First-principles data

compound  symmetry  system  theory  remark  result  experiment
Cs2WO2S2  C2/c, #15  -1.5% (001) biaxial strain  r2SCAN  -  lowest optical-branch frequency at the BZ center (negative for an imaginary mode) 23.63 1/cm; orientationally averaged electronic relative permittivity ε_r,∞ 3.146; orientationally averaged refractive index in the long-wavelength limit 1.774  -
C3S2 (carbon subsulfide)  Cmce, #64  under 0.5 GPa  optPBE-vdW  -  calculated minimum vertical band gap 1.851 eV  -
ScGaAl3N5  Imm2, #44  -  LDA  -  CBM effective mass 0.50 m₀  -
K4CdAs2  R-3m, #166  -  PBEsol  -  average volume per atom 37.5 Å³ per atom  volume 38.42 Å³/atom (diffraction)
CdZn3S3Te  P3m1, #156  -  LDA  doubtful: the gap is so narrow that the bands may be crossed or inverted  calculated band-gap energy 0.06 eV  -
Ti3Se2S4  C2/m, #12  under 4 GPa  rVV10  -  lowest optical-branch frequency at the BZ center (negative for an imaginary mode) 115.5 1/cm  -
CaPt3Cu2  P6/mmm, #191  -  WC+SOC  doubtful  DOS within ~0.2 eV of E_F 0.583 states/eV per atom  -
Sr2MnCdO2Se2  Cm, #8  -  PBEsol  -  aggregate compressional wave velocity V_P 4.213 km/s; polycrystalline shear wave velocity 2.201 km/s; θ_D^el 264.1 K  -